We ran PBE0 on anatase-type ZrO₂ and found that its calculated lowest direct bandgap is 6.637 eV. Experiment gives ZrO2 (monoclinic, P21/c) a smallest direct gap of 5.3 eV (electron energy loss spectroscopy).
We ran HSE06@PBE on PbGeSSe in Pmc2₁ and found that its calculated lowest direct bandgap is 1.353 eV.
We ran HSE06 on an ultrathin sheet of TiBr₂ (+1.2% uniaxial strain along a shortest lattice vector) and found that its calculated lowest direct bandgap is 0.859 eV.
When InAlPSb in Pmm2 (-2% biaxial strain in the (001) plane) is calculated with PBE, the calculated lowest direct bandgap is 0.193 eV.
When SnO₂ in P3₁21 is calculated with GW (G0W0 from PBE), the calculated lowest direct bandgap is 3.331 eV. Experimentally, SnO2 (tetragonal, P42/mnm) has a band gap of 3.6 eV.
When Mg₄SSeTe₂ in Pm is calculated with PBE, the calculated lowest direct bandgap is 1.543 eV.
We ran PBE0 on Ba₂SnTiO₆ in P4/mmm (+1% biaxial strain in the (110) plane) and found that its calculated lowest direct bandgap is 4.188 eV.
We ran GW (G0W0 from PBE) on tetragonal BeSO₄ and found that its calculated lowest direct bandgap is 10.30 eV.
We ran PBEsol on YSc₂In₂N₅ in R3m and found that its calculated lowest direct bandgap is 1.685 eV.
We ran r2SCAN on Pb₂ZrGeO₆ in Amm2 and found that its calculated lowest direct bandgap is 3.090 eV.
We ran PBE0@PBE on WMoS₃Te in P3m1 (+3% biaxial strain in the (0001) plane) and found that its calculated lowest direct bandgap is 2.003 eV.
When 2H-SnS₂ (+0.5% uniaxial strain along [1-100]) is calculated with GW (G0W0 from PBE), the calculated lowest direct bandgap is 2.532 eV. In the lab, unstrained SnS2 (CdI2 type (C6), P-3m1) shows a smallest direct gap of 2.88 eV (direct transition, optical absorption).
When h-BN in P6₃/mmc (+2.4% biaxial strain in the (0001) plane) is calculated with GW (G0W0 from PBE), the calculated lowest direct bandgap is 4.936 eV. In the lab, BN (hexagonal (h-BN), P63/mmc) shows a smallest direct gap of 6.45 eV (film, doped, 300 K, photocurrent excitation spectroscopy).
When Lu₄In₄AlGaN₁₀ in Pm is calculated with HSEsol, the calculated lowest direct bandgap is 2.589 eV.
When Na₃SbSeS₃ in R3m (-0.75% biaxial strain in the (0001) plane) is calculated with LDA, the calculated lowest direct bandgap is 1.567 eV.
When BaSrTi₂O₆ in Amm2 is calculated with GW (G0W0 from PBE), the calculated lowest direct bandgap is 3.535 eV. Measurements on BaSrTi2O6 (alloy, Pm-3m) find a smallest direct gap of 3.96 eV (film, optical transmittance).
When HfZr₃O₈ in P4̄m2 (+5.4% shear strain between [110] and [001]) is calculated with HSE06@PBE, the calculated lowest direct bandgap is 6.213 eV.
We ran HSE06 on ZrSn2GeSi2N8 in Pm and found that its calculated lowest direct bandgap is 2.645 eV.
When Sc₄AlN₅ in R3̄m is calculated with PBE, the calculated lowest direct bandgap is 1.296 eV.
We ran r²SCAN0 on In₃P₂As in P3m1 and found that its calculated lowest direct bandgap is 1.889 eV.
When CaSnCl₄ in P4/nmm (at 4 GPa) is calculated with rev-vdW-DF2, the calculated lowest direct bandgap is 2.944 eV.
When cubic PbTiO₃ in Pm3̄m is calculated with optB86b-vdW, the calculated lowest direct bandgap is 1.613 eV.
We ran PBEsol on BaSrHf2O6 in P4/mmm (+0.8% biaxial strain in the (110) plane) and found that its calculated lowest direct bandgap is 3.769 eV.
When HgZnSn₂O₆ in R3 (+2.4% biaxial strain in the (0001) plane, other dimensions held) is calculated with PBE, the calculated lowest direct bandgap is 0.405 eV.